Calculated properties

[LAK] BaCaMg (space group Imma): calculated E_gap = 0.0 eV
[r2SCAN meta-GGA] TlGaF4 (space group P4/mmm) (remark: doubtful: two programs disagree under PBEsol): calculated E_gap = 4.6 eV
[revTPSS] Cr3Si-type Ti3Pt: calculated E_gap = 0.0 eV; vs measured: band gap = 0 eV (a metal, no gap)
[HSE06+D3] RuO4 (space group I-42m), at p = 3 GPa: calculated E_gap = 3.5 eV
[DD-r2SCANH] Na4BaP2 (space group R-3m), constrained to the Na4RaP2 lattice: calculated E_gap = 1.9 eV
[r2SCANh] Ba4SbCl5 (space group Immm): calculated E_gap = 2.1 eV
[r2SCAN meta-GGA] TiGeO4 (space group I-4m2), (110) in-plane biaxial strain of -3.6%: calculated E_gap = 2.7 eV
[HSE06 hybrid DFT] HgCd2Se3 (space group Cc): calculated E_gap = 0.9 eV